Computed values

## intermetallic Ni2GaZn [P63/mmc]
MACE-MPA-0 (machine-learned potential) results
isotropic shear modulus μ (Hill approximation): 45.41 GPa
VRH Young's modulus: 121.4 GPa
elastic stiffness constant C11: 211.9 GPa
elastic stiffness constant C12: 109.4 GPa
elastic stiffness constant C13: 66.65 GPa
elastic stiffness constant C33: 209.3 GPa

## calcium zinc arsenide (CaZn2As2) [P-3m1], biaxial ε∥ = -3%, (0001) plane
DFT (PBEsol) results
remark: doubtful
effective mass of electrons: 0.30 mₑ

## LaCuHfS4 [Imma]
PET-OMAD-S (machine-learned potential) results
wavenumber of the lowest-lying optical phonon at the Brillouin zone centre (negative if imaginary): -33.43 cm⁻¹

## intermetallic AgCuAl [P-3m1]
SevenNet-0 (machine-learned potential) results
remark: without LO-TO splitting
highest-frequency Γ mode without LO–TO splitting: 264 cm⁻¹

## barium scandium zirconium oxide (Ba3Sc2ZrO9) [P-3m1]
r2SCAN meta-GGA results
theoretical band gap: 0.00 eV

## intermetallic VFe2Cu [I-4m2]
DFT (PBEsol) results
remark: doubtful
bulk modulus B0: 201 GPa

## AlGa3O4 [C2]
DFT-LDA results
average volume per atom: 13.1 A^3/atom

## cupric oxide [P42/mmc], -0.8% uniaxial deformation along [100]
PET-MAD-S 1.6 (machine-learned potential) results
average volume per atom: 10.6 A^3/atom
lab value: unstrained CuO (C2/c): volume = 10.11 Å³/atom (diffraction)

## La6BiPSe4 [C2/m]
OFR2 results
remark: doubtful: it includes the strain energy of another functional's geometry
ΔHf: -1.92 eV per atom

## ZrWVN2 [Cc]
r2SCAN meta-GGA results
DOS near EF (about ±0.2 eV): 0.467 states/eV per atom

## BeCd3SeTe3 [Cm]
r2SCAN meta-GGA results
harmonic mean of the directional hole effective masses: 0.312 mₑ

## scandium copper gold carbide (Sc2CuAuC) [P4/mmm], pressure: 4 GPa
HSE03 results
DOS near EF (about ±0.2 eV): 0.421 states/eV per atom